At the PBE+D3 level, SnSi2GeO8 [No. 5] (remark: doubtful: it includes the strain energy of another functional's geometry) shows an energy of mixing from SnSi3O8 and SnGe3O8 in the C2 structure of 12.08 meV/atom. According to revPBE+D3, the (11-20) surface plane of AlInAsSb [No. 160] (6.5 Å slab) has an ionization energy of 4.69 eV. According to LDA, an isolated sheet of CrSiS3 (remark: not the ground state) has a net magnetic moment of 0.60 μB/atom. At the PBEsol level, Bi at the Si position (site 2 of 2) in ordered Ge0.5Si2.5N4 [No. 82] (1 out of 20) shows a theoretical widest gap near the Fermi level of 1.905 eV and a theoretical gap between filled and empty levels of 0.242 eV. According to PET-MAD-S 1.6 (machine-learned potential), neutral antisite Au on the Pd sublattice in Ag6AuPd [No. 123] (32-atom host supercell, chemical potentials taken from the elemental phases) has a formation energy of 0.08 eV. According to PBEsol, Zr substituting for Ti in Ti2WAl9 [P4/mmm] (1 in 4) has a lattice constant a of 3.997 Å, a lattice constant c of 11.70 Å, a mean distance from the doped site to its 12 nearest neighbours of 2.850 Å and a change in volume per atom of 1.643 %. At the HSE06@PBE level, the (111) surface of Mg3P2 [Pn-3m] (13.8 Å film) shows an electron affinity of 2.56 eV. At the PBEsol level, the (11-20) surface plane of CuIr [No. 166] (8.0 Å slab) shows a surface energy of 2.66 J/m2. According to PET-MAD-S 1.6 (machine-learned potential), the (010) surface plane of Ge2Sb2Se5 [No. 8] (8.4 Å slab) has a surface energy of 0.24 J/m2. At the LDA level, a neutral Si interstitial in NiCoTi2Si8 [No. 65] (cell size N_atoms = 24) shows a density of states within about 0.4 eV of the Fermi level of 0.334 states/eV per atom. At the PBEsol level, the (001) surface plane of rutile TiO2 (5.9 Å slab) shows an ionization energy of 6.85 eV. Experiment gives it an ionisation energy of 7.57 eV (single crystal, (001) face, UPS work function plus XPS valence-band edge). According to PET-OMat-S+D3(BJ) (machine-learned potential), Bi at the S position in WS2 [No. 194] (1 out of 16) has a substitution energy of 2.52 eV. According to PBE, In5Al2P6As [Imm2] has a bulk modulus of 64 GPa. At the PBEsol level, the (100) surface plane of NiCoCaP2 [No. 119] (5.7 Å slab) shows a mean distance to the nearest neighbour of 2.312 Å, a distance between the film's outermost nuclei of 4.101 Å and a shortest distance between two atoms of 2.137 Å. At the LDA level, an isolated sheet of 1T-Nb2CS2 (1-layer slab) shows a work function of 5.79 eV. According to PBEsol+D3, a neutral N-site vacancy in Ge2SiN4 [No. 122] (cell size N_atoms = 28) (remark: doubtful: the moment doesn't fit the electron count, so bands are partly filled on this k-mesh) has a theoretical widest gap near the Fermi level of 1.011 eV and a theoretical gap between filled and empty levels of 0.000 eV.